DFT results

VZnC [P4/nmm, No. 129] was studied in r2SCAN, where its E$_f$ equals -0.3 eV per atom.

Sr$_2$VO$_4$F [Pc, No. 7] was studied in r2SCAN, where its E$_f$ equals -3.3 eV per atom.

Within r2SCAN, Ga$_2$GeO$_5$ [P$\bar{1}$, No. 2] (spin polarization neglected) is found to have an E$_f$ of -1.9 eV per atom.

Within r2SCAN+rVV10, CuTi$_2$SbO$_6$ [P$\bar{3}$, No. 147] is found to have an E$_f$ of -2.4 eV per atom.

Within r2SCAN, ScTi3Fe4Sn4 [Pm] is found to have an E$_f$ of -0.2 eV per atom.

Within r2SCAN, awaruite (FeNi$_3$) is found to have an E$_f$ of -0.1 eV per atom.

Within r2SCAN+rVV10, YReNSeF$_2$ [P$\bar{1}$, No. 2] is found to have an E$_f$ of -2.3 eV per atom.

BiCu$_4$O$_4$ [P1, No. 1] was studied in r2SCAN+rVV10, where its E$_f$ equals -0.8 eV per atom.

Within r2SCAN+rVV10, MnRh$_3$Sb$_4$ [Pmna, No. 53] is found to have an E$_f$ of -0.4 eV per atom.

Within r2SCAN, Ta$_2$Ir$_5$Si [Pbam, No. 55] is found to have an E$_f$ of -0.6 eV per atom.

CoGaGeO$_5$ [P2/m, No. 10] was studied in r2SCAN+U, where its E$_f$ equals -1.7 eV per atom.

Within PBEsol, Fe$_5$Ni$_2$Be$_6$ [R$\bar{3}$m, No. 166] is found to have an E$_f$ of -0.1 eV per atom.

Within r2SCAN, Al$_3$Sn$_2$F$_{17}$ [R$\bar{3}$m, No. 166] is found to have an E$_f$ of -3.3 eV per atom.

Within r2SCAN, ordered Mg$_{0.25}$Cd$_{0.75}$S [I$\bar{4}$2m, No. 121] is found to have an E$_f$ of -1.0 eV per atom.

PtGa$_2$SiS$_6$ [P$\bar{1}$, No. 2] was studied in HSE06+D3, where its E$_f$ equals -0.7 eV per atom.

Y2(BF4)F5 [P21/m] was studied in r2SCAN+rVV10, where its E$_f$ equals -4.0 eV per atom.

Within r2SCAN+rVV10, Zr$_2$SnO$_6$ [P321, No. 150] is found to have an E$_f$ of -3.1 eV per atom.

HfAl4GeSb [Pm] (no spin) was studied in r2SCAN, where its E$_f$ equals -0.1 eV per atom.

CdFe$_2$Te$_4$ [I$\bar{4}$, No. 82] was studied in r2SCAN, where its E$_f$ equals -0.2 eV per atom.

Within r2SCAN, Pt8ReO4(PO4)(SO4)6 [P2] is found to have an E$_f$ of -1.1 eV per atom.

Within r2SCAN+rVV10, GeTe [R$\bar{3}$m, No. 166] is found to have an E$_f$ of -0.1 eV per atom. In experiments on GeTe (R3m), the formation enthalpy is -49.6 kJ/mol, or -0.257 eV per atom (at 298 K).

Ni2SiO5 [C2] was studied in r2SCAN+U, where its E$_f$ equals -1.8 eV per atom.

ordered BiSb$_{1.5}$P$_{1.5}$ [P$\bar{1}$, No. 2] was studied in r2SCAN+rVV10, where its E$_f$ equals 0.0 eV per atom.

Within r2SCAN, V$_4$Ni$_5$ [I4/mmm, No. 139] is found to have an E$_f$ of -0.1 eV per atom.

Hf$_5$Ti$_2$B$_2$ [Pmma, No. 51] was studied in r2SCAN, where its E$_f$ equals -0.4 eV per atom.

Sc(AsF$_6$)F$_2$ [P4$_2$/m, No. 84] was studied in r2SCAN+rVV10, where its E$_f$ equals -3.0 eV per atom.

Hf$_3$Mn$_2$GaN [Fd$\bar{3}$m, No. 227] was studied in r2SCAN, where its E$_f$ equals -0.8 eV per atom.

Within r2SCAN+rVV10, GeS$_3$ [I2$_1$2$_1$2$_1$, No. 24] is found to have an E$_f$ of -0.2 eV per atom.

wurtzite MnO [P6$_3$mc, No. 186] was studied in r2SCAN+U, where its E$_f$ equals -2.0 eV per atom. Experimentally, MnO (manganosite, Fm-3m) has a formation enthalpy of -92 kcal/mol, or -1.99 eV/atom (298 K).

Within r2SCAN, Mn$_3$OsB [P4mm, No. 99] is found to have an E$_f$ of 0.2 eV per atom.

ZrTcO$_4$ [P2/c, No. 13] was studied in r2SCAN, where its E$_f$ equals -2.6 eV per atom.

Within r2SCAN+rVV10, NaSrCd$_2$GeBi [P3m1, No. 156] is found to have an E$_f$ of -0.5 eV per atom.